DFT results

With DFT (PBE), we obtain for cubic LAO (space group Pm-3m) a calculated band gap of 3.5 eV. In experiments on LaAlO3 (amorphous), the band gap is 5.6 eV.

Calculations on lithium bismuth niobium oxide (Li2BiNbO6) (space group R3) (biaxial ε_∥ = -1.5%, (0001) plane) with revTPSS yield a calculated band gap of 1.7 eV.

Calculations on niobium tungsten molybdenum silicide (NbWMoSi6) (space group Fmm2) (biaxial ε_∥ = +1.2%, (001) plane) with revTPSS yield a calculated band gap of 0.0 eV.

With DFT-LDA, we obtain for ordered Ge0.5Si0.5P (space group P3m1) (1 GPa) a calculated band gap of 0.7 eV.

With PW91, we obtain for cubic calcium titanium oxide (space group Pm-3m) a calculated band gap of 1.9 eV. Experimentally, CaTiO3 (orthorhombic, Pnma) has a band gap of 3.6 eV.

Calculations on rock-salt ScN (space group Fm-3m) (+1.2% biaxial strain in the (001) plane) with r2SCANh yield a calculated band gap of 0.9 eV. When unstrained ScN (rock salt, Fm-3m) is measured, the band gap is 1.2 eV (ARPES).

With vdW-DF-cx, we obtain for RhAsF (space group P3m1) (at 2 GPa) a calculated band gap of 0.0 eV.

Calculations on HfSSe (space group P3m1) (+1.5% [1-100]/[11-20] shear strain) with HSE06 hybrid DFT yield a calculated band gap of 1.3 eV.

With r2SCAN+D3(BJ), we obtain for an atomically thin sheet of calcium iodide a calculated band gap of 4.4 eV.

Calculations on rock-salt indium(III) nitride (biaxial ε_∥ = +1.5%, (001) plane) with SCAN yield a calculated band gap of 0.2 eV. Experiment gives InN (phase not stated) a band gap of 0.7 eV (298 K, low doping, approximate).

Calculations on WMoO6 (space group P4cc) with rSCAN yield a calculated band gap of 1.2 eV.

Calculations on cobalt nickel silicide (Co2NiSi6) (space group I4/mmm) (biaxial ε_∥ = +1.2%, (001) plane) with DFT (PBE) yield a calculated band gap of 0.0 eV.